HSE06 run on NaZn2InS4 [R-3m] finished: calculated direct band gap = 3.25 eV
PBE run on Ba6Nb2O11 [P1] finished: volume = 18.7 Å3/atom
diffusion Monte Carlo on cohesion (with LDA's fixed nodes, against r²SCAN) run on chalcopyrite LiAlTe2 finished: DMC correction to E_coh = 0.13 eV/atom
r²SCAN run on ZnSO4 [P-43n] finished: volume = 18.8 Å3/atom; vs experimental value: ZnSO4 (Pnma): volume 11.48 Å³/atom (diffraction)
GW (G0W0 from r²SCAN) run on Na6Cd2S5 [Imm2] finished: calculated energy gap = 3.68 eV
HSE06 run on TlInSi2Se6 [P1] finished: calculated direct band gap = 3.23 eV
r²SCAN+rVV10 run on LiVF3 [P-31c] finished: volume = 10.5 Å3/atom
r²SCAN run on BaCuFeS3 [C2221] finished: E_form = -1.19 eV/atom
r²SCAN run on Rh3Tl [Pm-3m] finished: E_form = 0.16 eV/atom
PBE run on NaMnCrCl6 [P-31c] finished: density = 2.86 g cm⁻³, decomposition energy ΔEd (compound minus competing phases) = 87 meV atom⁻¹, energy of cohesion = 3.19 eV/atom
r²SCAN+rVV10 run on GdTe2O5Cl [I4/mmm] finished: E_form = -1.94 eV/atom
rev-vdW-DF2 run on TlBiTeI2 [P21/m] finished: density = 6.54 g cm⁻³, decomposition energy ΔEd (compound minus competing phases) = 53 meV atom⁻¹